With GGA-PBEsol, we obtain for Nb₂BC (Cmcm) a bulk modulus K of 280 GPa.

With rev-vdW-DF2, we obtain for (AsF5)15(COF4) (Cm) an average volume per atom of 15.2 Å³ per atom.

With evGW0, we obtain for Li2Mg2O3 (R-3m) a theoretical energy gap of 8.57 eV.

Calculations on Y₂BiScO₆ (R-3) with r²SCAN (remark: without LO-TO splitting) yield a highest-frequency Γ mode without LO–TO splitting of 606 cm⁻¹.

Calculations on Pb2La2O7 (Fd-3m) with r²SCAN+rVV10 yield an E_f of -2.39 eV per atom.

With r²SCAN, we obtain for Zr₂Ni₇ (Fmmm) an E_f of -0.39 eV per atom. Measurements on Zr2Ni7 (C2/m) find a formation enthalpy of -0.421 eV per atom (by direct synthesis calorimetry).

With r²SCAN+rVV10, we obtain for Sr₃Cd₂As₂S₂ (R-3m) a D_calc of 4.92 g/cc, a decomposition energy ΔE_d (compound minus competing phases) of 11 meV/atom and a cohesive energy (E_coh) of 3.84 eV per atom.

With r²SCAN+rVV10, we obtain for KZnP (P6₃/mmc) a bulk modulus K of 44 GPa.

Calculations on Cu2MgGeSe4 (Pmn21) with r²SCAN yield a total magnetic moment per atom of 0.00 μB/atom.

With r²SCAN+rVV10, we obtain for the (010) surface of PbSnP4N8 (Pc) a γ_surf of 1.65 J/m².

Calculations on Ba₂AgBi (Fm-3m) with r²SCAN+rVV10 yield a total magnetic moment per atom of 0.00 μB/atom.

Calculations on LuBi₃O₆ (I-42m) with HSE yield a theoretical direct gap E_g^dir of 3.41 eV.

With r²SCAN, we obtain for a (10-1) slab of Ag₈PbMg₁₆CdGa₆S₃₂ (P1) (remark: may be polar) a γ_surf of 0.60 J/m².

With r²SCAN+U, we obtain for TiV₂MoO₁₀ (P2₁) a D_calc of 3.15 g/cc and a decomposition energy ΔE_d (compound minus competing phases) of 14 meV/atom.

With r²SCAN, we obtain for Sr₄Al₂Sb₂Se₃ (R-3m) a bulk modulus K of 46 GPa.

With band alignment (HSE06, as a correction to r²SCAN+rVV10), we obtain for a (0001) slab of BaPb₂O₃ (P-3) (against: GaAs) an electron injection barrier from GaAs at the most stable face (HSE06) of 1.95 eV, a HSE06 hole injection barrier from GaAs at the lowest-energy surface of -0.45 eV and a HSE06 min(CBO, VBO) vs. GaAs of -0.45 eV.

Calculations on RhPd₃Si₂ (P-62m) with r²SCAN yield a modulus of rigidity (G) of 49 GPa and an E of 136 GPa.

Calculations on a (11-20) slab of Tb₃NiAlO₇ (P6₃) with r²SCAN (remark: on (11−20), C next to Tb, H to O) yield a ΔE‡_diss from CH₄(g) (r²SCAN) of 0.71 eV, a dissociation barrier of adsorbed CH₄ (r2SCAN) of 1.08 eV, a transition-state energy E_TS for dissociative adsorption of CH₄ (r²SCAN) of 0.71 eV and a r2SCAN energy of CH₄ fragments coadsorbed on neighboring sites of 0.46 eV.

With r²SCAN, we obtain for a (102) slab of Ta₃NbAs₄ (Pmm2) a γ_surf of 2.14 J/m².

With r²SCAN, we obtain for La(SeO₃)F (P2₁/c) an average volume per atom of 15.2 Å³ per atom.

With GGA-PBEsol, we obtain for the (110) surface of ZnReSiO2N2 (Cm) (remark: may be polar) a γ_surf of 1.82 J/m².

With r²SCAN+rVV10, we obtain for Cs₄HfIn₄SiP₈ (I222) a bulk modulus K of 31 GPa.

With r²SCAN, we obtain for SrSnAs₂ (R-3m) a bulk modulus K of 57 GPa.

Calculations on strontium hexafluorogermanate (P4₂/m) with G0W0@r²SCAN (with r²SCAN's spin-orbit coupling added) yield a theoretical direct QP gap (G₀W₀+SOC) of 11.07 eV and a theoretical difference between the direct and fundamental band gaps (G0W0+SOC) of 0.00 eV.

With r²SCAN+rVV10, we obtain for CsC₇Bi₃ (Pc) a total magnetic moment per atom of 0.00 μB/atom.

With r²SCAN+D4, we obtain for TeSe3O (P1) a D_calc of 4.84 g/cc and a decomposition energy ΔE_d (compound minus competing phases) of 109 meV/atom.

With r²SCAN, we obtain for the (011) surface of Sc2Hf2ZrGe3 (Cmcm) a γ_surf of 1.61 J/m².

Calculations on Ba₃Lu(AsO₄)₃ (R3c) with HSE yield an E_f of -2.37 eV per atom.

With r²SCAN+rVV10, we obtain for CaThBr₆ (Pmma) a total magnetic moment per atom of 0.00 μB/atom.

With r²SCAN, we obtain for a (107) slab of In₈Ga₃AlAs₁₂ (I-4) a γ_surf of 0.69 J/m².

Calculations on a H interstitial defect in Ti₃SnO₈ (P2) with the study of a defect in HSE06 (with r²SCAN's lattice and size correction) yield a HSE06 ionization energy of the deepest defect level, measured from the nearer band edge of 0.33 eV, a H_i donor depth below the CBM, calculated with the HSE06 hybrid functional of 0.33 eV and a HSE06 formation energy of H_i⁺ at the VBM (H₂ gas reference) of -2.61 eV.

With r²SCAN, we obtain for tritin tetroxide (P2₁/c) an E_f of -1.56 eV per atom.